DFT results

Task: estimate the rSCAN result for Na2CdBr4 in Cmmm, no. 65.
Answer: calculated smallest direct gap 3.744 eV

Q: What does HSE06 give for Ca4As2BrI in R-3m?
A: The calculated smallest direct gap is 2.411 eV.

Q: What does LDA give for Li5HF4 in C2/m?
A: The calculated smallest direct gap is 6.199 eV.

Task: estimate the HSE06 result for Pb4CdSe2Te3 in R3m, no. 160 (constrained to the Hg4CdSe2Te3 lattice).
Answer: calculated smallest direct gap 0.854 eV

Q: What does LDA give for NaTaF6 (sodium hexafluorotantalate) in Fm-3m, no. 225 (+2% equibiaxial strain in (111))?
A: The calculated smallest direct gap is 6.437 eV.

Q: What does HSE06+D3(BJ) give for Se (selenium) in C2221, no. 20 (ε_[010] = -3%, uniaxial)?
A: The calculated smallest direct gap is 2.077 eV and the reciprocal of the direction-averaged inverse hole effective mass is 0.808 m0.
As measured, unstrained Se (P3221) has a smallest direct gap of 1.95 eV (at an unstated temperature). As measured, unstrained Se (trigonal, P3121) has a hole mass of 1.4 m_e (density-of-states).

Task: estimate the B1WC result for Cl (chlorine) in I4/m, no. 87.
Answer: calculated smallest direct gap 4.166 eV

Q: What does HSE06 give for chalcopyrite silver aluminium sulfide (at a pressure of 2 GPa)?
A: The calculated smallest direct gap is 3.268 eV.
Experiment gives AgAlS2 (I-42d) at ambient pressure a band gap of 3.19 eV (single crystal, 300 K, thermoreflectance).

Task: estimate the r²SCAN+D3(BJ) result for C20H14N2 in P-1, no. 2 (at a pressure of 3 GPa).
Answer: calculated smallest direct gap 2.148 eV

Task: estimate the LC-ωPBE result for C18H12Cl4 in P-1, no. 2.
Answer: calculated smallest direct gap 6.549 eV

Q: What does PBEsol give for Sr2Bi2O7 in C2/m, no. 12 (constrained to the Ba2Bi2O7 lattice)?
A: The calculated smallest direct gap is 0.831 eV.

Q: What does DD-r²SCANH give for Sn2PtS6 in C2/m, no. 12 (-1% equibiaxial strain in (001))?
A: The calculated smallest direct gap is 2.509 eV.